In experiments on NdIr2 (Fd-3m), the volume is 18.33 Å³/atom (diffraction). NdIr2 (space group Fd-3m, No. 227) was studied in DFT-PBE, where its V/N equals 18.9 A^3/atom.